Within r2SCAN+D3(BJ), In substituting for Bi in Bi2Ge3O9 in P63/m (1 in 4) is found to have an a of 6.804 Å, a unit-cell parameter c of 10.08 Å, an average distance from the dopant site to its 3 nearest neighbors of 2.101 Å and a per-atom volume change ΔV/V0 of -2.163 %.
Within r2SCAN, an antimony atom occupying a sulfur lattice site (next to 1 Cu and 3 Ti) in Cu2Ti3CrS8 in R-3m, rhombohedral (substitution level 1/16) (remark: not the ground state) is found to have an a of 7.034 Å, a unit-cell parameter c of 17.68 Å, an average distance from the dopant site to its 4 nearest neighbors of 2.647 Å and a per-atom volume change ΔV/V0 of 2.334 %.
K2BaThS4 in P2/m, monoclinic was studied in r2SCAN, where its a equals 7.700 Å, its lattice constant b equals 4.341 Å and its unit-cell parameter c equals 7.735 Å.
Ga2TeSe in Pnma, orthorhombic was studied in HSE06+D3, where its a equals 16.99 Å, its lattice constant b equals 3.922 Å, its unit-cell parameter c equals 6.771 Å, its mass density equals 5.095 g cm⁻³, its mean nearest-neighbour distance equals 2.499 Å and its mean interlayer distance equals 8.495 Å.
A zirconium atom occupying a hafnium lattice site (site 2 of 2) in Hf2Ta5NbC8 in R3m, rhombohedral (Zr doping level: 25%) was studied in r2SCAN, where its a equals 3.190 Å, its unit-cell parameter c equals 62.41 Å, its average distance from the dopant site to its 6 nearest neighbors equals 2.316 Å and its per-atom volume change ΔV/V0 equals 0.267 %.
NaInP in C2/m was studied in r2SCAN, where its a equals 10.31 Å, its lattice constant b equals 4.117 Å and its unit-cell parameter c equals 7.272 Å.
Fe substituting for Mn (4-fold site) in Y3Mn3S8 in R-3m (1 in 6) was studied in PBEsol (remark: not the ground state), where its a equals 7.613 Å, its unit-cell parameter c equals 18.24 Å, its average distance from the dopant site to its 4 nearest neighbors equals 2.314 Å and its per-atom volume change ΔV/V0 equals -0.695 %.
SrCuIn3 in I4mm, tetragonal was studied in PBEsol, where its a equals 4.518 Å and its unit-cell parameter c equals 11.84 Å.
TiTa2Ru4Al in P4/mmm, tetragonal was studied in r2SCAN, where its a equals 3.102 Å, its unit-cell parameter c equals 12.29 Å, its mass density equals 11.81 g cm⁻³, its mean nearest-neighbour distance equals 2.665 Å and its minimum interatomic distance equals 2.652 Å.
An iron atom occupying a chromium lattice site (site 2 of 2) in RbCrCl3 in C2/c, monoclinic (substitution level 1/8) was studied in HSE06 (remark: not the ground state), where its a equals 12.45 Å, its lattice constant b equals 7.123 Å, its unit-cell parameter c equals 12.90 Å, its average distance from the dopant site to its 4 nearest neighbors equals 2.478 Å and its per-atom volume change ΔV/V0 equals -0.631 %.
A hafnium atom occupying a titanium lattice site (site 2 of 2) in Ti3NbGe8 in C222, orthorhombic (substitution level 1/6) was studied in r2SCAN, where its a equals 8.669 Å, its lattice constant b equals 8.831 Å, its unit-cell parameter c equals 5.054 Å, its average distance from the dopant site to its 10 nearest neighbors equals 2.839 Å and its per-atom volume change ΔV/V0 equals 1.451 %.
A tungsten atom occupying a scandium lattice site (8-fold site) in Sc4Pt3Ag in R-3m, rhombohedral (substitution level 1/16) was studied in r2SCAN, where its a equals 4.660 Å, its unit-cell parameter c equals 23.17 Å, its average distance from the dopant site to its 8 nearest neighbors equals 2.753 Å and its per-atom volume change ΔV/V0 equals 0.036 %.
Within HSE06, Bi3InTe6 in Cmc21, orthorhombic is found to have an a of 12.50 Å, a lattice constant b of 15.62 Å, a unit-cell parameter c of 7.376 Å, a mass density of 6.951 g cm⁻³, a mean nearest-neighbour distance of 2.935 Å and a minimum interatomic distance of 2.765 Å.
A manganese atom occupying a titanium lattice site in tetragonal Mg2TiO4 (substitution level 1/4) was studied in HSE06, where its a equals 5.949 Å, its unit-cell parameter c equals 8.355 Å, its average distance from the dopant site to its 6 nearest neighbors equals 1.914 Å and its per-atom volume change ΔV/V0 equals -1.079 %.
In substituting for Y (site 3 of 3) in Y5ScN6 in C2/m (1 in 15) was studied in r2SCAN, where its a equals 5.911 Å, its lattice constant b equals 10.24 Å, its unit-cell parameter c equals 5.900 Å, its average distance from the dopant site to its 6 nearest neighbors equals 2.433 Å and its per-atom volume change ΔV/V0 equals -0.783 %.
Within r2SCAN, MnFePt2Ni4 in Pmm2 is found to have an a of 3.651 Å, a lattice constant b of 3.713 Å and a unit-cell parameter c of 7.312 Å.
AgGaP2Se6 in P-31c, trigonal was studied in r2SCAN+D3(BJ), where its a equals 6.365 Å and its unit-cell parameter c equals 13.37 Å. Experimentally, it has a = 6.375, c = 13.32 Å (diffraction).
Within HSE06, a zirconium atom occupying an indium lattice site in chalcopyrite CuInTe2 (substitution level 1/10) is found to have an a of 6.242 Å, a unit-cell parameter c of 12.59 Å, an average distance from the dopant site to its 4 nearest neighbors of 2.815 Å and a per-atom volume change ΔV/V0 of 0.273 %.
Y3ScO6 in R-3, rhombohedral was studied in r2SCAN, where its a equals 9.451 Å, its unit-cell parameter c equals 10.97 Å, its mass density equals 4.787 g cm⁻³, its mean nearest-neighbour distance equals 2.154 Å and its mean nearest-neighbour (NN) distance of yttrium for a coordination number of 6 equals 2.285 Å.
A chlorine atom occupying an oxygen lattice site (site 1 of 2) in MgMn2SnO6 in R3, rhombohedral (substitution level 1/24) was studied in r2SCAN, where its a equals 5.228 Å, its unit-cell parameter c equals 14.22 Å, its average distance from the dopant site to its 4 nearest neighbors equals 2.383 Å and its per-atom volume change ΔV/V0 equals 4.088 %.
Within r2SCAN, a cadmium atom occupying an indium lattice site in Zn2In3AlO8 in R-3m, rhombohedral (substitution level 1/6) is found to have an a of 6.196 Å, a unit-cell parameter c of 15.07 Å, an average distance from the dopant site to its 6 nearest neighbors of 2.221 Å and a per-atom volume change ΔV/V0 of 0.288 %.
Within r2SCAN, Bi substituting for Ti (next to 2 C and 4 N) in TiHfCN in Pmm2 (1 in 8) is found to have an a of 3.195 Å, a lattice constant b of 4.486 Å, a unit-cell parameter c of 6.403 Å, an average distance from the dopant site to its 6 nearest neighbors of 2.407 Å and a per-atom volume change ΔV/V0 of 3.774 %.
Within r2SCAN, a copper atom occupying a molybdenum lattice site in Cr3Si-type Mo3Si (substitution level 1/24) is found to have an a of 4.878 Å, an average distance from the dopant site to its 14 nearest neighbors of 2.819 Å and a per-atom volume change ΔV/V0 of -0.424 %.
Within r2SCAN, a selenium atom occupying an arsenic lattice site (site 2 of 2) in In4Ga4As3Sb5 in P1, triclinic (substitution level 1/6) is found to have an a of 6.220 Å, a lattice constant b of 8.792 Å, a unit-cell parameter c of 9.767 Å, an average distance from the dopant site to its 4 nearest neighbors of 2.700 Å and a per-atom volume change ΔV/V0 of 1.115 %.
Within r2SCAN, a silicon atom occupying an aluminum lattice site (site 2 of 2) in Ga2AlSb3 in Cm, monoclinic (Si doping level: 16.7%) is found to have an a of 19.01 Å, a lattice constant b of 4.350 Å, a unit-cell parameter c of 8.721 Å, an average distance from the dopant site to its 4 nearest neighbors of 2.638 Å and a per-atom volume change ΔV/V0 of 0.497 %.
Tl substituting for Ge (6-fold site) in Cs2Ge3Te5 in C2/m (1 in 9) was studied in r2SCAN, where its a equals 17.79 Å, its lattice constant b equals 4.421 Å, its unit-cell parameter c equals 11.33 Å, its average distance from the dopant site to its 6 nearest neighbors equals 3.312 Å and its per-atom volume change ΔV/V0 equals 0.973 %.
Within r2SCAN, KRuO3 in R-3m is found to have an a of 5.361 Å, a unit-cell parameter c of 17.09 Å, a mass density of 4.406 g cm⁻³, a mean nearest-neighbour distance of 2.120 Å and a minimum interatomic distance of 1.941 Å.
CoPt2 in I4/mmm was studied in r2SCAN, where its a equals 2.715 Å and its unit-cell parameter c equals 11.42 Å.
Within r2SCAN, Sr substituting for Ti in α-Ti in P63/mmc (2.08% Sr) is found to have an a of 2.954 Å, a unit-cell parameter c of 4.662 Å, an average distance from the dopant site to its 12 nearest neighbors of 3.046 Å and a per-atom volume change ΔV/V0 of 1.812 %.
Within r2SCAN, Ca3Hf2TaN6 in C2/m, monoclinic is found to have an a of 14.52 Å, a lattice constant b of 3.237 Å and a unit-cell parameter c of 6.706 Å.
UWN4 in P4/mmm, tetragonal was studied in r2SCAN, where its a equals 3.596 Å, its unit-cell parameter c equals 5.064 Å, its mass density equals 12.12 g cm⁻³, its mean nearest-neighbour distance equals 2.174 Å and its mean nearest-neighbour (NN) distance of tungsten for a coordination number of 8 equals 2.162 Å.
SrMg6Ge2 in P4/mmm was studied in r2SCAN, where its a equals 4.476 Å and its unit-cell parameter c equals 10.36 Å.